At the r2SCAN+rVV10 level, monoclinic TiTeF8 in P21/c, monoclinic shows an energy of formation of -2.96 eV per atom. According to DFT (r2SCAN), monoclinic InVO4 in P21/c, monoclinic has a density of 5.61 g/cm³, an energy above competing phases of 55 meV/atom and a cohesive energy of 5.28 eV/atom. Experimentally, InVO4 (phase not stated) has a density of 4.61 g/cm³ (crystalline phase). At the DFT (r2SCAN) level, hexagonal ZrTiMn4 in P63mc, hexagonal shows a largest atomic moment of 3.16 μB, a magnetisation of 0.00 T and a size of the spin polarisation at Fermi level of 0.00 %. According to r2SCAN+U, CsNiO2 in Fd-3m has a bulk modulus of 85 GPa. At the DFT (r2SCAN) level, triclinic HfMo2Mn in P1, triclinic (remark: the magnetic order is undecided) shows a largest atomic moment of 4.14 μB, a magnetisation of 0.00 T, a size of the spin polarisation at Fermi level of 0.00 % and a lead of parallel spins over the best other order of -221 meV per magnetic atom. At the DFT (r2SCAN) level, Y2PtAs2 in P63/mmc shows a volume of 22.3 Å³ per atom. At the r2SCAN+rVV10 level, orthorhombic Pd5Hg3Cd5S3 in Pmmm, orthorhombic shows an energy of formation of -0.35 eV per atom. According to r2SCAN+U, Fe3O4 in P21/m has a largest atomic moment of 3.96 μB, a magnetisation of 0.00 T and a lead of parallel spins over the best other order of -171 meV per magnetic atom. Measurements on Fe3O4 (Fd-3m) find an ordered moment of 3.6 μB (single crystal, for Fe, 298 K, B (octahedral) site, possibly 1.2% Ti, room temperature uncertain). Measurements on Fe3O4 (magnetite, Fd-3m) find a saturation magnetisation of 0.603 T (298 K). According to DFT (r2SCAN), monoclinic In2WN4 in P21/c, monoclinic has a net moment of 0.00 μB per atom. According to r2SCAN+rVV10, NaLiS in P4/nmm has a volume of 17.2 Å³ per atom. According to r2SCAN+rVV10, wurtzite MgS in P63mc, hexagonal has a volume of 22.5 Å³ per atom. As measured, MgS (Fm-3m) has a volume of 17.61 Å³/atom (diffraction). At the DFT (r2SCAN) level, orthorhombic CaTaCu2As3 in P2221, orthorhombic shows a density of 6.68 g/cm³, a cohesive energy of 4.28 eV/atom and a states at Fermi level of 0.141 per eV per atom. According to DFT (r2SCAN), CaLa2IrO6 in R-3 (remark: the magnetic order is undecided) has a net moment of 0.10 μB per atom. According to r2SCAN+rVV10, triclinic GeWTe3 in P-1, triclinic has a net moment of 0.00 μB per atom. According to r2SCAN+rVV10, orthorhombic Mo5P3 in Pmm2, orthorhombic has a volume of 14.6 Å³ per atom. According to r2SCAN+U, triclinic GaAlGeO5 in P-1, triclinic (without spin polarization) has a volume of 10.3 Å³ per atom.